DFT (PBE) gives a neutral Si vacancy in SiGe (P3m1) (36-atom cell) (remark: doubtful) a net spin magnetic moment per cell of 0.155 Bohr magnetons and a largest single-site spin moment (m_max) of 0.018 Bohr magnetons.
PET-OMAD-S+D3(BJ) (machine-learned potential) predicts that an atomically thin sheet of tetragonal cadmium(II) chloride (P-4m2) (1 layer) has a cleavage energy Ecl of 0.24 J m-2.
DFT (PBEsol) predicts that the orthorhombic Sr2PdO3 (010) surface (Immm) (7.9 Å film) has an electron work function of 3.32 eV.
PBE0@PBE gives rhombohedral CsKH6SnO6 (R3) a theoretical band-gap energy of 5.93 eV.
DFT (PBE) predicts that the antifluorite magnesium germanide (111) surface (Fm-3m) (3.7 Å film) has an electron affinity (EA) of 2.91 eV.
DFT (PBEsol) gives the beta-germanium(IV) nitride (0001) surface (6.2 Å film) a theoretical band-gap energy of 1.22 eV.
MACE-MPA-0 (machine-learned potential) gives monoclinic Ga3AsP2O12 (C2) a Hill shear modulus of 26.23 GPa, a polycrystalline Young's modulus (Hill) of 60.94 GPa, a highest zone-center phonon frequency of the computed cell of 1120 cm⁻¹, an excess enthalpy over a mechanical mixture of P3121 GaPO4 and P3121 GaAsO4 of 1.164 meV atom⁻¹, a Voigt-Reuss-Hill Poisson ratio ν_VRH of 0.162 and a longitudinal wave velocity of the polycrystalline aggregate of 4.311 km/s.
MS2 gives an As atom occupying a Si lattice site (next to 2 Si and 4 Ti) in monoclinic HfTi3Si8 (C2) (1 in 24) an average DOS within approximately ±0.4 eV of the Fermi level of 0.318 states/eV per atom.
optB86b-vdW gives the trigonal CoNiAs2 (11-20) surface (P-3m1) (7.2 Å film) an average DOS within approximately ±0.2 eV of the Fermi level of 0.622 states/eV per atom.
DFT (PBEsol) predicts that CoAgSi2 (Pmc21) has an E_f of -0.20 eV per atom.
hybrid DFT (HSE06) gives a neutral vacancy on the Zn sublattice in rhombohedral MgZnO2 (R-3m) (52-atom cell) a theoretical maximum bandgap in the neighbourhood of the Fermi energy of 4.352 eV, a theoretical occupied-unoccupied gap of 0.000 eV and a largest single-site spin moment (m_max) of 0.152 Bohr magnetons. Experimentally, Mg0.5Zn0.5O (alloy) has a band gap of 4.5 eV (film, metastable solid solution).
DFT (PBEsol) predicts that rhombohedral silver tantalate (R-3c) has a mean atomic volume of 12.0 Å³/atom. Measurements on AgTaO3 (R3c) find a volume of 12.10 Å³/atom (diffraction).
hybrid DFT (HSE06) predicts that the rhombohedral silicon carbide (11-20) surface (R-3m) (10.8 Å film) (remark: doubtful: the step to a band edge, which was taken from another method's bands, may not hold here) has a theoretical band-gap energy of 0.15 eV. Measurements on bulk SiC (α, P63mc) find a band gap of 2.99 eV (300 K, indirect).
DFT (PBEsol) gives tetragonal Ni2TlS2 (I4/mmm) an a-axis lattice constant of 3.718 Å and a lattice parameter c of 12.54 Å. Experimentally, it has a = 3.792, c = 12.77 Å (diffraction).
DFT (PBEsol) gives a Mo atom occupying a W lattice site in alpha-tungsten(VI) oxide (P4/ncc) (1 in 8) (remark: doubtful: the cells may differ in a second way, such as a distortion that only some of them made, so their differences needn't come from the stated change) a substitutional energy of 0.72 eV.
rev-vdW-DF2 gives W substituting for Mo in MoRu (P-6m2) (1 in 18) (remark: doubtful: it includes the strain energy of another functional's geometry) a substitutional energy of 0.02 eV.